Simulation summary

- MgNiBr4 (R-3m): r2SCAN+rVV10 density 4.49 g/cm³, energy above competing phases 10 meV/atom, cohesive energy 3.30 eV/atom
- TaVRe2 (Fm-3m): r²SCAN shear modulus 148 GPa, Young's modulus 381 GPa
- Cs9I4Cl5 (I4/mmm): PBE density 2.09 g/cm³, energy above competing phases 67 meV/atom, cohesive energy 2.79 eV/atom
- CsRbIn2I6 (Fm-3m): r2SCAN+rVV10 energy of formation -1.04 eV per atom
- Li2YRh3O8 (R-3m), double counting: following, kelvin: 600: PBEsol+DMFT at 600 K magnetic ions' share of the states at the poorer edge of the gap by DMFT, taken as 0 if there is no gap or a wide band sets it 0.0 %
- NbReB (Pmma): r²SCAN net moment 0.00 μB per atom
- SrRhZn2 (R-3m): r²SCAN net moment 0.00 μB per atom
- ordered BeSe0.5S0.5 (P-4m2): r2SCAN with spin-orbit coupling inversion energy by r2SCAN (negative if inverted) 3.19 eV
- BaAl2Se4 (I422): r²SCAN density 4.13 g/cm³, energy above competing phases 9 meV/atom, cohesive energy 4.28 eV/atom [observed: BaAl2Se4 (P4/nnc): density = 4.18 g/cm³ (directly measured density)]
- Re3Ir (P6_3/mmc): PBE net moment 0.00 μB per atom
- MoSi2-type Ti2Pd: r²SCAN energy of formation -0.45 eV per atom
- MnHPO4·H2O (Ama2): r2SCAN+U+rVV10 calculated band gap 3.98 eV
- RaBaReO4 (I4mm): r²SCAN net moment 0.00 μB per atom
- LaSeS (P21/c): HSE06 calculated least direct gap 1.59 eV
- Sc2Al3Si (Pmma): r²SCAN energy of formation -0.38 eV per atom
- cristobalite-type BPO4 (I-4): diffusion Monte Carlo on cohesion (with LDA's fixed nodes, against r2SCAN) correction by diffusion Monte Carlo to the cohesive energy -0.03 eV per atom
- TlNi3O6 (C2/m): r2SCAN+U (remark: the magnetic order is undecided) net moment 0.30 μB per atom
- Ca2NiGe2 (C2/m): r²SCAN volume 20.7 Å³ per atom
- Ta2CN (R3m): r²SCAN net moment 0.00 μB per atom
- PtPoO4 (P2_1/c): r2SCAN+rVV10 energy of formation -0.90 eV per atom
- ReAlSi (Fdd2): PBE volume 13.7 Å³ per atom
- Li2PtSn (F-43m): r²SCAN net moment 0.00 μB per atom
- Tc2N (Pnnm), no spin: PBE volume 11.6 Å³ per atom
- Ba8Hg2O7I2 (C222): r²SCAN net moment 0.00 μB per atom
- Mn2GeO4 (Imma), double counting: following, kelvin: 600: PBEsol+DMFT at 600 K, paramagnetic gap of the paramagnet by DMFT 2.5 eV, paramagnet's largest lasting local moment along one axis by DMFT 4.9 μB, largest instantaneous local moment along one axis by DMFT 4.87 μB
- Li5HS2 (P6_3/mmc): PBE bulk modulus 37 GPa
- BaAl2 (Imma): r²SCAN shear modulus 33 GPa, Young's modulus 77 GPa
- Mn2PtO6 (P4_2/mnm): r2SCAN+U volume 9.8 Å³ per atom
- TeSe2 (C2/m): r2SCAN+rVV10 volume 28.0 Å³ per atom
- Os3As4Te2 (Pnnm): r2SCAN+rVV10 density 10.99 g/cm³, energy above competing phases 85 meV/atom, cohesive energy 4.98 eV/atom
- Mn4NI5 (I-4): r2SCAN+U net moment 0.00 μB per atom
- MgMnO3 (R-3): HSE06 largest atomic moment 2.60 μB, magnetisation 0.00 T, lead of parallel spins over the best other order -2 meV per magnetic atom [observed: ordered moment = 2.527 μB (for Mn, 3 K, powder neutron diffraction)]